Computed values

With PBEsol, we obtain for potassium sodium aluminum telluride (KNaAl₂Te₄) in I422, tetragonal (-3% [001] uniaxial strain) a mean transverse strain of 0.691 %.

Calculations on In₂CS in R3m, rhombohedral ((0001) biaxial strain, ε = -1%) with PET-OMat-S (machine-learned potential) yield a volume of 21.1 Å³ per atom.

With r2SCAN+rVV10, we obtain for ZrHf₂SSe₅ in P3m1, trigonal (under uniaxial strain of +1% in the [0001] direction, other dimensions fixed) a mean distance to the nearest neighbour of 2.649 Å, a shortest distance from Se to its first shell of neighbours of 2.668 Å and a longest distance from Se to its first shell of neighbours of 2.683 Å.

Calculations on Ca₂AsVO₆ in I4/m, tetragonal (at the lattice parameters of Ca₂SbVO₆) with PBE yield a magnetic moment of 0.18 μB per atom.

With HSEsol, we obtain for a two-dimensional crystal of CoBrCl (in-plane strain: +1.5%, biaxial) a largest spin moment on one atom of 2.642 μB.

Calculations on 3C-SiC in F-43m (at 2.5 GPa) with PBE yield a volume of 10.4 Å³ per atom. Experiment gives SiC (F-43m) at ambient pressure a volume of 10.35 Å³/atom (diffraction).

With r2SCAN, we obtain for the Ni-Cu compound Ni₂Cu₃ in C2/m, monoclinic a volume of 11.0 Å³ per atom.

With AM05, we obtain for the La-Ag compound La₃Ag in P6₃/mmc, hexagonal (at p = 1 GPa) a density of states within about 0.2 eV of the Fermi level of 1.225 states/eV per atom.

With LDA, we obtain for CsCl-type PdMg in Pm3̄m, cubic a volume of 15.0 Å³ per atom. When it is measured, the volume is 15.19 Å³/atom (diffraction).

With MEAM (force field), we obtain for the Cr-Fe compound CrFe₄ in C2/m, monoclinic a bulk modulus of 179 GPa.

Calculations on Nb3ZrCN3 in Pm (-2.4% biaxial strain in the (001) plane) with PBEsol yield a lattice constant a of 5.131 Å, a lattice constant b of 2.957 Å, a lattice constant c of 5.531 Å, a density of 8.388 g/cm³, a mean distance to the nearest neighbour of 2.174 Å and a shortest distance from Zr to its first shell of neighbours of 2.228 Å.

With r2SCAN, we obtain for hafnium niobium nitride (HfNb₂N₃) in I4/mmm, tetragonal ((110) biaxial strain, ε = +0.5%) a lattice constant a of 3.143 Å, a lattice constant c of 13.64 Å, a density of 10.01 g/cm³, a mean distance to the nearest neighbour of 2.189 Å, a shortest distance from N to its first shell of neighbours of 2.169 Å and a longest distance from N to its first shell of neighbours of 2.448 Å.

Calculations on PbSnSSe in Pmm2, orthorhombic with WC yield a volume of 27.0 Å³ per atom.

Calculations on ordered W₀.₅Mo₀.₅Se₂ in P6̄m2, hexagonal ((0001) biaxial strain, ε = +2%) with GFN1-xTB (tight binding) (remark: doubtful: it relaxed to a cell whose proportions differ from the given one's by over 8%) yield a calculated band gap of 0.78 eV. Experiment gives W0.5Mo0.5Se2 (monolayer, P63/mmc) an optical gap of 1.57 eV (monolayer, 300 K, photoluminescence).

With GFN1-xTB (tight binding), we obtain for cubic VC ((001) biaxial strain, ε = -1.6%) a volume of 8.6 Å³ per atom. In experiments on unstrained VC (Fm-3m), the volume is 9.14 Å³/atom (diffraction).

Calculations on spinel Hf₃N₄ with PBEsol (remark: doubtful) yield a bulk modulus of 234 GPa. Experiment gives Hf3N4 (phase not stated) a bulk modulus of 227 GPa.

With PET-MAD-S 1.6 (machine-learned potential), we obtain for the Ti-Nb compound Ti₉Nb in P6̄m2, hexagonal (-3% [0001] uniaxial strain) an energy relative to the unstrained cell of 7.746 meV/atom and a uniaxial stress, positive in tension of -4.779 GPa.

Calculations on sodium iodide (NaI) in Fm3̄m, cubic ((111) biaxial strain, ε = +0.5%) with AM05 yield a volume of 34.4 Å³ per atom. In experiments on unstrained NaI (Fm-3m), the volume is 33.90 Å³/atom (diffraction).

Calculations on TlSe-type In₀.₅Ga₀.₅Se ((100) biaxial strain, ε = -4.5%) with LDA yield an energy relative to the unstrained cell of 27.72 meV/atom and a mean in-plane stress, positive in tension of -4.339 GPa.

With PBEsol, we obtain for Fe5Pt2Ni4Ag in Pmm2 (+0.75% shear strain between [010] and [001]) a magnetic moment of 1.38 μB per atom.

With PBE, we obtain for ScKO2 in P63/mmc (at 1.5 GPa) a volume of 15.7 Å³ per atom.

With PBEsol, we obtain for the Ag-Cu-Sn compound AgCu₅Sn₂ in Pmm2, orthorhombic a density of states within about 0.2 eV of the Fermi level of 0.249 states/eV per atom.

With PBE, we obtain for NbWCN in P3m1, trigonal ((0001) biaxial strain, ε = +2.4%) a strain normal to the (0001) plane of -1.006 %.

Calculations on the Au-Cd-In compound AuCdIn₈ in C222, orthorhombic with PBEsol yield a lattice constant a of 6.545 Å, a lattice constant b of 11.74 Å, a lattice constant c of 6.449 Å, a density of 8.227 g/cm³ and a mean distance to the nearest neighbour of 2.840 Å.